Simulation summary

With GGA-PBEsol, we obtain for cubic AlP (ε_biax = -0.8% in the (111) plane) a mh* (harmonic average over directions) of 0.347 mₑ, an E_strained − E_unstrained of 1.554 meV/atom and a mean biaxial stress (tension positive) of -1.519 GPa.
With GGA-PBE, we obtain for CoAl5 in P4/mmm (remark: without LO-TO splitting) a highest-frequency Γ mode without LO–TO splitting of 319 cm-1.
Calculations on LaBi3 in Pm-3m with MACE-MPA-0 (machine-learned potential) yield a lowest q = 0 optical phonon frequency ν_opt (minus sign if imaginary) of 64.04 cm-1.
With GGA-PBE, we obtain for AgCu2Al in Imm2 a computed Eg of 0.00 eV.
With GGA-PBEsol, we obtain for ScInN2 in P-6m2 (remark: doubtful: the gap is so narrow that the bands may be inverted) a mh* (harmonic average over directions) of 0.606 mₑ.
With PET-MAD-S 1.6 (machine-learned potential), we obtain for PbSO3 in P21/m (+0.75% biaxial strain in the (010) plane) a volume per atom of 14.9 Å³/atom. When unstrained PbSO3 (P21/m) is measured, the volume is 14.77 Å³/atom (diffraction).
With GGA-PBE, we obtain for a sheet of Sn2SSe (+3.2% uniaxial strain in its plane, at right angles to a shortest lattice vector, other dimensions held) an electron affinity (EA) of 3.43 eV.
Calculations on cubic SrTiO3 (P = 2 GPa) with GGA-PBEsol yield a direction-averaged optical dielectric constant of 6.339, a n_avg (long-wavelength limit, mean over directions) of 2.518 and a birefringence Δn (ne − no) of 0.000. When SrTiO3 (cubic, Pm-3m) at ambient pressure is measured, the refractive index is 2.409 (at 589 nm, synthetic). When SrTiO3 (perovskite, Pm-3m) at ambient pressure is measured, the electronic permittivity is 5.2. When SrTiO3 (phase not stated) at ambient pressure is measured, the size of the birefringence is 0.0024 (single crystal, fully 18O-substituted, approximate low-temperature maximum, under 1.40 kV/cm along [110], rotating analyzer).
With rev-vdW-DF2, we obtain for BNbO4 in Cmmm a mass density of 4.877 g/cm^3, an avg. NN distance rNN of 1.606 Å, an a-axis length of 5.030 Å, a cell length b of 6.330 Å, a c lattice constant of 3.587 Å and an average nearest-neighbor distance at the 6-coordinate Nb site of 2.060 Å. When BNbO4 (zircon type, I41/amd) is measured, the density is 5.27 g/cm³ (X-ray density).
Calculations on Ru3Pt2 in P-3m1 (same cell size and shape as Ru3Ni2) with LDA (VWN) yield a computed Eg of 0.00 eV.
With PET-MAD-S 1.6 (machine-learned potential), we obtain for CdSnN2 in R3m (remark: without LO-TO splitting) a highest-frequency Γ mode without LO–TO splitting of 677 cm-1.
Calculations on SnGe4SeTe4 in Cm (ε_biax = -2% in the (100) plane) with r²SCAN+rVV10 yield a mh* (harmonic average over directions) of 0.146 mₑ, an E_strained − E_unstrained of 4.160 meV/atom and a mean biaxial stress (tension positive) of -1.166 GPa.
Calculations on Pb4SSe2Te in Pm with rev-vdW-DF2 yield an average nearest-neighbor distance at the 3-coordinate Pb site of 3.040 Å.
Calculations on ScN in P63/mmc (+1.5% biaxial strain in the (0001) plane, other dimensions held) with GGA-PBE yield a computed Eg of 0.47 eV. Measurements on unstrained ScN (Fm-3m) find a band gap of 0.9 eV.
With GGA-PBEsol, we obtain for AgNaCl2 in R-3m (remark: doubtful) a mh* (harmonic average over directions) of 1.380 mₑ.
Calculations on Pt3Ni3Pb2 in P-4m2 with GGA-PBEsol yield a volume per atom of 15.1 Å³/atom.
With PBE+D3(BJ), we obtain for TiVS4 in P-3m1 (on the lattice of TiSnS4) a total magnetic moment per atom of 0.17 μB per atom.
With GGA-PBE, we obtain for fluorite-type NiSi2 (ε_biax = +2.4% in the (001) plane) a volume per atom of 13.7 Å³/atom. When unstrained NiSi2 (Fm-3m) is measured, the volume is 13.17 Å³/atom (diffraction).
Calculations on Sr2TiSnO6 in P4mm with DFT-LDA yield a volume per atom of 12.3 Å³/atom.
Calculations on rock-salt LiCl (ε_biax = -2% in the (001) plane) with GGA-PBEsol yield a volume per atom of 15.8 Å³/atom. As measured, unstrained LiCl (Fm-3m) has a volume of 17.00 Å³/atom (diffraction).
With GGA-PBEsol, we obtain for Ga2Al2SnO8 in C2/m (remark: doubtful) a mh* (harmonic average over directions) of 3.320 mₑ.
With PBE0, we obtain for Sc2InN3 in Immm a computed Eg of 2.96 eV.
With r²SCAN, we obtain for PdPt3Si4 in Amm2 a density of states N(E) averaged over approximately EF ± 0.2 eV of 0.128 states/eV per atom.
With PET-OMat-S (machine-learned potential), we obtain for In2BAlN4 in Pm a volume per atom of 12.1 Å³/atom.